KScZr₂O₆ (Pmm2, no. 25), 6 GPa / vdW-DF2 / volume 14 Å^3/atom
Sr₂MnO₄ (I4/mmm, no. 139), +1% strain applied along the [110] axis / GGA-PBEsol / volume 13 Å^3/atom; vs experimental value: unstrained Sr2MnO4 (I4/mmm): volume = 12.80 Å³/atom (diffraction)
Si2CGe (P3m1) / r²SCAN / volume 15 Å^3/atom
Zr₂NiP (P2₁/m, no. 11), +1.6% biaxial strain parallel to (001) / MACE-MPA-0 (machine-learned potential) / volume 17 Å^3/atom
cubic BaSnO₃ (Pm3̄m, no. 221), +1.2% biaxial strain parallel to (110) / PET-OMAD-S (machine-learned potential) / volume 14 Å^3/atom; vs experimental value: unstrained BaSnO3 (Pm-3m): volume = 13.87 Å³/atom (diffraction)
TiVO4 (Cmmm) / CHGNet 0.3.0 (machine-learned potential) / volume 11 Å^3/atom
Ti₂WCoSi₄ (Pm, no. 6) / MACE-MPA-0 (machine-learned potential) / volume 14 Å^3/atom
Rb₃TaO₈ (I4̄2m, no. 121) / DFT-LDA / volume 15 Å^3/atom; vs experimental value: volume = 16.76 Å³/atom (diffraction)
Mo₃Al₈ (C2/m, no. 12), -1% strain applied along the [010] axis / GGA-PBEsol / volume 15 Å^3/atom
ZrOHCl (Pmm2, no. 25), -0.8% biaxial strain parallel to (001) / CHGNet 0.3.0 (machine-learned potential) (remark: doubtful: it relaxed to a cell whose proportions differ from the given one's by over 8%) / volume 14 Å^3/atom
ZnGeN₂ (P6̄m2, no. 187) / PET-OMAD-S (machine-learned potential) / volume 11 Å^3/atom; vs experimental value: ZnGeN2 (Pna21): volume = 11.40 Å³/atom (diffraction)
AuBiNH (R3m, no. 160) / vdW-DF / volume 18 Å^3/atom
TaVMoSi₆ (P2, no. 3) / GGA-PBE / volume 14 Å^3/atom
CoCdSb2S2 (Pm) / DFT-LDA / volume 20 Å^3/atom
NaGaO₂ (P3m1, no. 156) / DFT-LDA / volume 13 Å^3/atom; vs experimental value: NaGaO2 (Pna21): volume = 13.12 Å³/atom (diffraction)
antifluorite Na₂Te, +0.8% strain applied along the [111] axis / PW91 / volume 33 Å^3/atom; vs experimental value: unstrained Na2Te (Fm-3m): volume = 32.42 Å³/atom (diffraction)
Cs₂PtI₆ (Fm3̄m, no. 225) / r²SCAN / volume 43 Å^3/atom; vs experimental value: volume = 38.59 Å³/atom (diffraction)
chalcopyrite CuGaSe₂, 2 GPa / WC / volume 21 Å^3/atom; vs experimental value: CuGaSe2 (I-42d) at ambient pressure: volume = 21.76 Å³/atom (293 K, diffraction)
Na₂FeVO₄ (C2/m, no. 12) / GGA-PBE / volume 11 Å^3/atom
LiZn2Pt (Fm-3m) / r²SCAN / volume 14 Å^3/atom
Hf₂NbCr₂N₅ (R3m, no. 160), -2% biaxial strain parallel to (0001) / MACE-MPA-0 (machine-learned potential) / volume 10 Å^3/atom
Pt3PdGe2Si2 (Pm), -1.6% uniaxial strain along [100] / r²SCAN / volume 16 Å^3/atom
karrooite (MgTi2O5) (Cmcm), +1% biaxial strain in the (001) plane / GFN1-xTB (tight binding) / volume 10 Å^3/atom; vs experimental value: unstrained MgTi2O5 (Cmcm): volume = 11.37 Å³/atom (diffraction)
Ga₂Al₂NAs₃ (Amm2, no. 38) / GGA-PBEsol / volume 19 Å^3/atom